Al1 As1 S3 Se1 (space group P1, #1) was studied in SevenNet-l3i5 (machine-learned potential), where its mean atomic volume equals 26.1 Å³ per atom.
Within SevenNet-l3i5 (machine-learned potential), Al2 As1 In3 Sb4 (space group R3m, #160) is found to have a mean atomic volume of 32.6 Å³ per atom.
Within HISS, the Pd-Al compound Pd4Al3 (space group Immm, #71) is found to have a mean atomic volume of 14.6 Å³ per atom.
Within MACE-MPA-0 (machine-learned potential), Br2 Cl1 In1 Sr1 (space group P2_1/m, #11) (-1.2% biaxial strain in the (001) plane) is found to have a mean atomic volume of 36.6 Å³ per atom.
As measured, RhY (Pm-3m) has a volume of 19.77 Å³/atom (diffraction). CsCl-type RhY was studied in PET-OMAD-S (machine-learned potential), where its mean atomic volume equals 19.3 Å³ per atom.
Within PBEsol, Ge1 Hf1 O7 Si1 Sn1 (space group P1, #1) (-1.2% uniaxial strain along [001]) is found to have a mean atomic volume of 13.1 Å³ per atom.
Within r2SCAN, the Ta-W-Ag compound TaW3Ag2 (space group Cmmm, #65) is found to have a mean atomic volume of 16.6 Å³ per atom.
the La-Cu compound La2Cu (space group I4/mcm, #140) was studied in HSE06, where its mean atomic volume equals 29.6 Å³ per atom.